lime (CaO), [111] axis strained uniaxially by +0.8%
functional: GW (G0W0 from PBE)
calculated band gap: 5.93 eV
expt.: unstrained CaO (Fm-3m): band gap = 7.0 eV